Computed values

Within PBE, SrCa4Ni17As8 [Amm2, orthorhombic] is found to have a largest spin moment on one atom of 0.000 μB.
CuGaSiO4 [Cc] (-1.5% biaxial strain in the (001) plane) was studied in PBE, where its mean electron mass equals 1.41 electron masses.
Within LDA, CuSnO2 [P4mm] (remark: without LO-TO splitting) is found to have a top optical phonon of 562 cm⁻¹.
Within rVV10, Cd3PbO4 [I4mm, tetragonal] is found to have a volume of 17.3 Å³ per atom.
Within GFN1-xTB (tight binding), 2H-silicon carbide [P6_3mc, hexagonal] (+1.5% biaxial strain in the (0001) plane) is found to have a volume of 11.6 Å³ per atom. Experiment gives unstrained SiC (P63mc) a volume of 10.34 Å³/atom (diffraction).
SnSiGe2 [P3m1, trigonal] (+0.75% biaxial strain in the (0001) plane) was studied in PET-OMat-S (machine-learned potential), where its energy relative to the unstrained cell equals 1.150 meV/atom and its mean in-plane stress, positive in tension equals 0.951 GPa.
Ga2Al2P3As [Amm2, orthorhombic] was studied in PBE, where its lattice constant a equals 3.935 Å, its lattice constant b equals 7.872 Å, its lattice constant c equals 11.12 Å, its density equals 3.483 g/cm³ and its mean distance to the nearest neighbour equals 2.395 Å.
Hf2Co12P7 [P-6, hexagonal] (spins alternating (0001) planes) was studied in PBEsol, where its net moment equals 0.19 μB per atom.
Within PBEsol, Pd2GeSi [P4mm, tetragonal] (+2.25% shear strain between [110] and [001]) is found to have a density of states within about 0.2 eV of the Fermi level of 0.246 states/eV per atom, a mean Fermi velocity of 7.320 10⁵ m/s, an energy relative to the unstrained cell of 1.766 meV/atom and a shear stress of 1.678 GPa.
Within PBEsol, Ge2STe [Pm] (+1% biaxial strain in the (001) plane) is found to have a longest distance from Ge to its first shell of neighbours of 2.545 Å and a strain normal to the (001) plane of -0.077 %.
Within PBEsol, MoGeO4 [I-4m2, tetragonal] (at 6 GPa) is found to have a volume of 11.4 Å³ per atom.
Within rev-vdW-DF2, PbSi3C2Ge2 [P3m1, trigonal] (at 4 GPa) is found to have a volume of 15.9 Å³ per atom.
hafnium titanate (HfTiO4) [I4_1md, tetragonal] (+1.5% biaxial strain in the (001) plane) was studied in PBE, where its hole mass (harmonic mean over directions) equals 3.287 m_e.
GaScO3 [R-3, rhombohedral] (+1.5% uniaxial strain along [11-20]) was studied in PBEsol, where its lattice constant c equals 13.78 Å, its density equals 5.053 g/cm³, its mean distance to the nearest neighbour equals 1.970 Å, its shortest distance from Ga to its first shell of neighbours equals 1.946 Å, its longest distance from Ga to its first shell of neighbours equals 2.114 Å and its mean transverse strain equals -0.511 %.
cubic PbZrO3 [Pm-3m] was studied in PBE0@PBE, where its calculated band gap equals 4.18 eV.
yavapaiite-type BaGeP2O8 (-1% uniaxial strain along [100]) was studied in CHGNet 0.3.0 (machine-learned potential), where its volume equals 13.5 Å³ per atom. As measured, unstrained BaGeP2O8 (C2/m) has a volume of 12.95 Å³/atom (293 K, diffraction).